DFT results

Within DFT (PBE), ZrTi2N3 in P-3m1 is found to have a volume of 10 Å³ per atom.
Mn3Co3Ni2N2 in Pmmm was studied in optB88-vdW (remark: doubtful: it includes the strain energy of another functional's geometry), where its energy relative to the P-4m2 order equals -3.602 meV/atom.
Measurements on PbSe (Fm-3m) find a shear modulus of 25.3 GPa (300 K, ultrasonic pulse-echo), a Young's modulus of 65.2 GPa (300 K, ultrasonic pulse-echo), a C11 of 124 GPa (300 K), a C12 of 19 GPa (cubic), a C44 of 16.42 GPa (rock salt, 195.8 K) and a Poisson's ratio of 0.29 (300 K, from measured sound speeds, ultrasonic pulse-echo). rock-salt PbSe was studied in MS2, where its shear modulus (Hill average) equals 29.60 GPa, its Young's modulus (Hill average) equals 74.75 GPa, its elastic constant C11 equals 134.7 GPa, its elastic constant C12 equals 11.35 GPa, its elastic constant C44 equals 17.22 GPa and its Poisson's ratio (Hill average) equals 0.263.
Within DFT (PBE), perovskite CsCdF3 (+3% biaxial strain in the (111) plane) is found to have a computed band gap of 3.1 eV.
When InS (Pnnm) is measured, the highest zone-centre phonon is 317.6 cm⁻¹ (single crystal, 300 K, Raman scattering). Within PBE+D3(BJ), InS in Fm-3m (remark: without LO-TO splitting) is found to have a highest zone-center phonon of 132 cm⁻¹.
Experimentally, unstrained SiO2 (rutile (stishovite), P42/mnm) has a highest zone-centre phonon of 967 cm⁻¹ (Raman scattering). SiO2 in Imma (+1.6% biaxial strain in the (100) plane) was studied in Tersoff (force field) (remark: without LO-TO splitting), where its highest zone-center phonon equals 1220 cm⁻¹.
WSSe in P-3m1 (-2.4% biaxial strain in the (0001) plane) was studied in PBE+D3(BJ), where its volume equals 18 Å³ per atom.
CrMoCN in P-6m2 (at 8 GPa) was studied in DFT (LDA), where its density of states within about 0.2 eV of the Fermi level equals 0.363 states/eV per atom.
Within PET-OMat-S (machine-learned potential), Bi2RuFeO6 in R3 is found to have a lowest optical phonon at the zone centre (negative if imaginary) of 84.90 cm⁻¹.
Within DFT (PBE), ordered InSb0.5As0.5 in P-4m2 (+3% uniaxial strain along [001]) is found to have a lattice constant a of 4.497 Å, a lattice constant c of 13.17 Å, a density of 5.315 g/cm³, a mean distance to the nearest neighbour of 2.771 Å, a shortest distance from Sb to its first shell of neighbours of 2.851 Å and a longest distance from Sb to its first shell of neighbours of 2.855 Å.
Within DFT (PBE), Pb2SnTiO6 in R3m (+1.6% uniaxial strain along [0001]) is found to have a lattice constant a of 5.720 Å, a lattice constant c of 14.42 Å, a density of 8.255 g/cm³, a mean distance to the nearest neighbour of 2.080 Å, a shortest distance from Sn to its first shell of neighbours of 2.035 Å and a longest distance from Sn to its first shell of neighbours of 2.155 Å.
Al5PAs2Sb2 in R3m (on the lattice of Ga5PAs2Sb2) was studied in DFT (LDA), where its computed band gap equals 0.3 eV.
HfTi3Si2Ge2 in Pm (-2.25% biaxial strain in the (001) plane) was studied in DFT (PBE), where its density of states within about 0.2 eV of the Fermi level equals 0.341 states/eV per atom.
A sheet of Ga2TeSe (+2% uniaxial strain along a shortest lattice vector) was studied in vdW-DF-cx (remark: doubtful), where its electron affinity equals 4.2 eV.
Measurements on unstrained WN2 (R-3m) find a volume of 13.18 Å³/atom (diffraction). Within DFT (PBE), WN2 in P-6m2 (+1% uniaxial strain along [1-100]) is found to have a volume of 10 Å³ per atom.
Within PET-OMat-S+D3(BJ) (machine-learned potential), ordered HfS0.5Se1.5 in P3m1 (+1.2% uniaxial strain along [11-20]) is found to have an energy relative to the unstrained cell of 1.254 meV/atom and a uniaxial stress, positive in tension of 1.373 GPa.